Computed values

At the PBEsol level, P4Si3 in P31c shows a volume of 19.9 Å³ per atom.
According to PBEsol, GaLuO3 in Cm has a volume of 16.3 Å³ per atom.
At the PBE level, ScAlO3 in R3c shows a volume of 10.1 Å³ per atom. When ScAlO3 (Pnma) is measured, the volume is 9.30 Å³/atom (283 K, diffraction).
According to PBEsol, CGe3 in P-4m2 has a volume of 16.8 Å³ per atom.
At the r2SCAN level, cesium tin fluoride (CsSnF3) in Pm-3m shows a volume of 21.3 Å³ per atom. In experiments on CsSnF3 (P21/c), the volume is 22.72 Å³/atom (296 K, diffraction).
At the vdW-DF level, theta-TaN in P-6m2 (+2.4% uniaxial strain along [1-100]) shows a volume of 11.4 Å³ per atom. When unstrained TaN (P-6m2) is measured, the volume is 10.78 Å³/atom (diffraction).
At the PBEsol level, F3La2Lu2N3 in Pm (biaxial ε∥ = -1%, (001) plane) shows a volume of 15.3 Å³ per atom.
At the PBE level, BAl2N3 in Immm shows a volume of 7.5 Å³ per atom.
At the SevenNet-0+D3(BJ) (machine-learned potential) level, Cu2O6TiW in R3 (at p = 6 GPa) shows a volume of 10.4 Å³ per atom.
At the PBE level, C2SiZr in P3m1 shows a volume of 13.5 Å³ per atom.
At the PBEsol level, Al5InN5Sb in P3m1 shows a volume of 13.5 Å³ per atom.
According to MACE-MPA-0 (machine-learned potential), CoRuAl2 in P4/mmm (-1.5% uniaxial strain along [001]) has a volume of 12.6 Å³ per atom.
According to PBE, hcp copper in P63/mmc has a volume of 12.2 Å³ per atom. As measured, Cu (Fm-3m) has a volume of 11.81 Å³/atom (diffraction).
According to PBE+D3(BJ), TaReS3Se in P3m1 has a volume of 18.2 Å³ per atom.
At the PBE+D3(BJ) level, MoS2Se2Ta in P-6m2 shows a volume of 19.2 Å³ per atom.
At the PET-OMat-S (machine-learned potential) level, ZrSi in Cmmm shows a volume of 18.2 Å³ per atom. Measurements on ZrSi (Cmcm) find a volume of 17.49 Å³/atom (diffraction).
According to PBEsol, ZrGe2SiO8 in C2 (+1.5% biaxial strain in the (001) plane) has a volume of 17.4 Å³ per atom.
According to r²SCAN+rVV10, spinel cadmium chromium sulfide has a volume of 19.2 Å³ per atom. When it is measured, the volume is 19.05 Å³/atom (diffraction).
At the r2SCAN level, Lu2Ge2O5 in P-3m1 (at 4.5 GPa) shows a volume of 13.4 Å³ per atom.
According to PET-OMat-S (machine-learned potential), Ge4Ni2PdPt in Pm (-2.4% uniaxial deformation along [010]) has a volume of 15.3 Å³ per atom.
According to PBE, GaMnSn2V in Cmce has a volume of 17.8 Å³ per atom.
According to PET-OMat-S (machine-learned potential), CCrNbSi in R3m (biaxial ε∥ = -0.8%, (0001) plane) has a volume of 12.6 Å³ per atom.
According to CHGNet 0.3.0 (machine-learned potential), ZrSi3O8 in P3 has a volume of 18.9 Å³ per atom.
At the PBEsol level, Cu2GaIr in Fm-3m (at p = 15 GPa) shows a volume of 12.1 Å³ per atom.